DFT results

With MACE-MPA-0 (machine-learned potential), we obtain for rock-salt indium(III) nitride (fixed HfN cell) a bulk modulus B of 305 GPa. Experiment gives unstrained InN (Fm-3m) a bulk modulus of 170 GPa.
With CHGNet 0.3.0 (machine-learned potential), we obtain for Zr₃La₂K₂O₁₀ in #139 a volume of 15.7 Å^3/atom.
With DFT-PBE, we obtain for SnRb₄O₄ in #2 (uniaxial strain ∥ [100]: +1%) a cell length a of 6.976 Å, a b-axis length of 6.945 Å, a cell length c of 10.20 Å, a crystallographic density Dx of 4.072 g/cm3, a mean nearest-neighbour distance of 2.371 Å and a shortest Rb–neighbor distance in the first coordination shell of 2.805 Å. Experiment gives SnRb4O4 (P-1) a = 6.773, b = 6.776, c = 10.122 Å (diffraction, on the paper's own axes).
Calculations on InS (indium monosulfide) in #160 with SevenNet-0+D3(BJ) (machine-learned potential) yield a bulk modulus B of 36 GPa.
Calculations on La2CdGe in Amm2 (on the lattice of La2CdPb) with DFT-PBE yield a calculated band-gap energy of 0.00 eV.
Calculations on CdPbSSe in #160 with HSE06@PBE yield a calculated lowest direct band-gap energy E_dir of 1.414 eV.
With DFT-PBE, we obtain for spinel MnLu₂S₄ a magnetization M of 0.71 μB/atom.
Calculations on Co in Fm-3m with DFT-PBEsol yield a magnetization M of 1.58 μB/atom. In the lab, it shows a saturation moment per atom of 1.7 μB (close-packed cubic).